Formula  Symmetry  Method  Remark  Result  expt.
black orthorhombic CsPbI<sub>3</sub>  -  r2SCAN+D3  -  a 9.045 angstrom; b 12.483 angstrom; lattice parameter c 8.396 angstrom  a = 10.455, b = 4.801, c = 17.773 Å (powder X-ray diffraction, on the paper's own axes)
Hg<sub>3</sub>Se<sub>2</sub>Br<sub>2</sub>  #12  vdW-DF2  -  computed smallest direct gap 0.98 eV  band gap 2.22 eV (direct)
karrooite (MgTi<sub>2</sub>O<sub>5</sub>)  #63  LAK  -  a 3.740 angstrom; b 9.774 angstrom; lattice parameter c 10.075 angstrom  a = 3.739, b = 9.719, c = 10.016 Å (powder XRD, on the paper's own axes)
olivine-type BeAl<sub>2</sub>O<sub>4</sub>  -  r2SCAN+rVV10  -  orientation-averaged shear modulus G 165 GPa; effective isotropic Young modulus Y 403 GPa; ν<sub>iso</sub> 0.219; C<sub>11</sub> 450 GPa; C<sub>12</sub> 128 GPa; C<sub>13</sub> 112 GPa  shear modulus 158.58 GPa (olivine, 298 K, Hill average from single-crystal constants, ultrasonic pulse), Young's modulus 446 GPa, Poisson's ratio 0.3
rhombohedral Cs<sub>4</sub>PbBr<sub>6</sub>  -  MS2  without LO-TO splitting  highest optical phonon frequency at Γ 122 cm-1  Cs4PbBr6 (R-3c): highest zone-centre phonon 126 cm⁻¹ (film, Raman spectroscopy)
delta3-MoN  -  rVV10  -  a 5.806 angstrom; lattice parameter c 5.714 angstrom  a = 5.725, c = 5.608 Å (hexagonal, N superlattice)
alpha′-Ga<sub>2</sub>S<sub>3</sub>  #9  HSEsol  the highest of several in any direction  wavenumber of the LO mode at the zone centre 443 cm-1  Ga2S3 (γ, F-43m): zone-centre LO phonon 10.8 THz (298 K, infrared reflectivity)
thallium copper niobium selenide (Tl<sub>3</sub>CuNb<sub>2</sub>Se<sub>12</sub>)  #14  vdW-DF-cx  -  volume 25.7 Å³/atom  volume 26.09 Å³/atom (175 K, diffraction)
rock-salt AgF  #225  revTPSS  the same as without the splitting, since it is a metal in revTPSS  highest Γ-point phonon frequency including LO-TO splitting 195 cm-1  zone-centre LO phonon 9.6 THz (NaCl structure)
SiB6  Pm-3m  r2SCAN  -  cohesive energy (E<sub>c</sub>) 5.47 eV atom⁻¹  -
lithium zinc phosphide (LiZnP)  #216  r2SCAN  -  volume 15.5 Å³/atom  volume 16.08 Å³/atom (diffraction)
rutile SnO<sub>2</sub>  #136  r2SCAN, harmonic  without LO-TO splitting  highest optical phonon frequency at Γ 764 cm-1  highest zone-centre phonon 777 cm⁻¹ (rutile, single crystal, B2g mode)
β-HfB<sub>2</sub>O<sub>5</sub>  -  PBE  -  formation energy -2.78 eV atom⁻¹  -
rock-salt YbS  #225  SCAN  -  volume 21.1 Å³/atom  volume 22.87 Å³/atom (diffraction)
ilmenite NaBiO3  R-3  r2SCAN+D4  -  a 5.575 angstrom; lattice parameter c 15.762 angstrom  a = 5.56, c = 16.02 Å (diffraction)
Ce<sub>7</sub>Ni<sub>3</sub> intermetallic  #186  PBEsol  it relaxed far from the starting structure  magnetic moment 0.00 μ_B/atom  -
rock-salt CaSe  #225  r2SCAN0  -  transverse optical phonon frequency at the Γ point 183 cm-1  zone-centre TO phonon 168 cm⁻¹
rock-salt BaS  Fm-3m  rVV10  -  formation energy -2.24 eV atom⁻¹  formation enthalpy -460 kJ/mol (298 K)
mercury telluride (HgTe)  #216  r2SCAN+rVV10  -  cohesive energy (E<sub>c</sub>) 1.78 eV atom⁻¹  cohesive energy 295 kJ/mol (heats of formation)
FePS<sub>3</sub>  #12  rVV10  -  volume 19.6 Å³/atom  volume 19.57 Å³/atom (diffraction)
R-phase BiFeO<sub>3</sub>  -  BLYP  in its own antiferromagnetic order  magnetic moment 0.00 μ_B/atom  BiFeO3 (perovskite): saturation moment per atom 0.01 μB (in a saturating field, 5 K, weak ferromagnetism of canted antiferromagnet, epitaxial film, SQUID magnetometry)
chalcopyrite CuAlS<sub>2</sub>  #122  HSE06+D3  -  orientation-averaged shear modulus G 36.1 GPa; effective isotropic Young modulus Y 95.6 GPa; ν<sub>iso</sub> 0.325; C<sub>11</sub> 119 GPa; C<sub>12</sub> 73.7 GPa; C<sub>13</sub> 77.7 GPa  -
Sb<sub>2</sub>O<sub>5</sub>  #15  HSE06+D3  -  computed smallest direct gap 2.66 eV  -
LiAlSi2O6  C2/c  LDA  -  C<sub>33</sub> 274 GPa; C<sub>44</sub> 97.7 GPa; C<sub>66</sub> 88.0 GPa  -